Calculated properties

Q: What does PET-MAD-S 1.6 (machine-learned potential) give for Hf3TiN4 in I4/mmm (-1.2% biaxial strain in the (001) plane)?
A: The E_strain is 6.214 meV atom⁻¹ and the mean biaxial stress (tension positive) is -7.666 GPa.

Q: What does LDA give for PtS2 in P-3m1, no. 164 (+1% biaxial strain in the (0001) plane)?
A: The average volume per atom is 16 A^3/atom.
When unstrained PtS2 (P-3m1) is measured, the volume is 18.26 Å³/atom (diffraction).

Task: estimate the PBEsol result for W2MoCrC4 in Pmm2, no. 25 (-0.5% biaxial strain in the (001) plane).
Answer: a-axis length 2.847 angstrom, b lattice parameter 5.522 angstrom, c 4.946 angstrom, mass per unit volume 12.04 g cm⁻³, mean nearest-neighbour distance 2.124 angstrom and shortest Cr nearest-neighbour distance 2.101 angstrom

Q: What does GLLB-SC give for MgZn2O3 in Cm, no. 8 (+2.4% uniaxial strain along [100])?
A: The calculated E_gap is 3.5 eV.
In experiments on MgZn2O3 (alloy, P63mc), the band gap is 3.99 eV (film, optical transmission).

Q: What does B3LYP give for HgZn2SeTe2 in P3m1, no. 156 (at 2 GPa)?
A: The calculated direct band gap is 0.899 eV.

Task: estimate the PBE result for In2BAlN4 in Cm, no. 8 (remark: without LO-TO splitting).
Answer: highest optical phonon frequency at Γ 769 cm^-1

Task: estimate the LDA result for Pb3C2Ge in P63mc (remark: doubtful: it includes the strain energy of another functional's geometry).
Answer: formation energy 1.2 eV atom⁻¹

Q: What does PBE give for zinc-blende HfC in F-43m (+3% uniaxial strain along [001])?
A: The E_strain is 2.351 meV atom⁻¹ and the stress along the uniaxial loading direction (positive for tension) is 1.930 GPa.